| formula | symmetry | measured | method | incompressibility [GPa] |
|---|---|---|---|---|
| FeCoPd3Ge3 | P-31m | - | DFT-r2SCAN | 123 |
| CsAuBr₃ | C2/m, monoclinic | - | r²SCAN+rVV10 | 13 |
| Mg2CdBi2 | P21/m | - | r²SCAN+rVV10 | 43 |
| V₉Os₃Ir₂B₂₂ | P-6m2, hexagonal | - | DFT-r2SCAN | 301 |
| CaMn₂N₂ | P-3m1, trigonal | - | DFT-r2SCAN | 115 |
| Tl₃GaSb₄ | P-43m, cubic | - | DFT-r2SCAN | 39 |
| CaMnSi₂O₆ | C2/c, monoclinic | bulk modulus 97.3 GPa (single crystal, high-pressure single-crystal X-ray diffraction) | r²SCAN+U | 107 |
| Mn₂Pd₉Cd | P4/mmm, tetragonal | - | DFT-r2SCAN | 159 |
| Be₄Si₃CN₈ | P1, triclinic | - | DFT-r2SCAN | 251 |
| KBa₂SrCrTiRu₂O₁₂ | P2₁/m, monoclinic | - | DFT-r2SCAN | 130 |
| CdInMoO₄ | Imma, orthorhombic | - | r²SCAN+U | 151 |
| rock-salt chromium(II) sulfide | - | - | DFT-r2SCAN | 97 |
| V-phase Sc₂AlSi₂ | - | - | DFT-r2SCAN | 108 |
| Mn₂₂GaB₆ | F-43m, cubic | - | DFT-r2SCAN | 111 |
| CsCuMoS4 | I-4 | - | DFT-r2SCAN | 18 |
| CsZnSb | P6₃/mmc, hexagonal | - | r²SCAN+rVV10 | 29 |